Simulation summary

orthorhombic antiperovskite Ca3SiO [Pnma, No. 62], at 3 GPa by HSE06 hybrid DFT => lattice constant a 6.560 Å, lattice constant b 9.284 Å, lattice constant c 6.579 Å, density 2.724 g/cm³, mean distance to the nearest neighbour 2.479 Å, shortest distance from Si to its first shell of neighbours 3.081 Å [experiment: Ca3SiO (Pnma): a = 6.666, b = 9.426, c = 6.676 Å (diffraction, on the paper's own axes)]
NbMo3S2Se6 [P-6m2, No. 187] by HSE06+D3(BJ) (remark: doubtful: it includes the strain energy of another functional's geometry) => formation energy -0.8 eV per atom
Ta5W3 [Im-3m, No. 229] by GGA-PBEsol (remark: without LO-TO splitting) => highest zone-center phonon frequency 197 cm⁻¹
Ti2Cu3 [P4/nmm, No. 129], +1.12% [100]/[001] shear strain by HSE06 hybrid DFT => density of states within about 0.2 eV of the Fermi level 0.291 states/eV per atom, spin polarisation near the Fermi level -1.25 %, largest spin moment on one atom 0.473 μB, energy relative to the unstrained cell 0.473 meV/atom, shear stress 0.944 GPa
CsUO3Br [P21/m], +3% uniaxial strain along [010] by GGA-PBEsol => lowest optical phonon at the zone centre (negative if imaginary) 26.12 cm⁻¹, mean electronic relative permittivity 3.779, long-wavelength refractive index (mean over directions) 1.944
Nb8Ni3Ru [C2/m, No. 12] by GGA-PBEsol => volume 15 Å³ per atom
TaV2Ni6Mg3 [Cmmm, No. 65] by PET-OMat-S (machine-learned potential) => lowest optical phonon at the zone centre (negative if imaginary) 99.60 cm⁻¹
V6Ni3Pt [Amm2, No. 38] by r2SCAN meta-GGA => longest distance from Pt to its first shell of neighbours 2.670 Å
Ag3BiGa2Se6 [I-4, No. 82] by GGA-PBEsol => volume 26 Å³ per atom
Na2H4InO4I [P4/nmm, No. 129] by DD-RSH-CAM => calculated band gap 6.2 eV
TaNb2Ni2Al7 [Cm, No. 8] by PET-OMat-S (machine-learned potential) => volume 15 Å³ per atom
Ga2SiGeO6 [P31m, No. 157], at 12 GPa by HSE06 hybrid DFT => lattice constant a 4.815 Å, lattice constant c 5.561 Å, density 4.999 g/cm³, mean distance to the nearest neighbour 1.742 Å, shortest distance from O to its first shell of neighbours 1.627 Å, longest distance from O to its first shell of neighbours 1.913 Å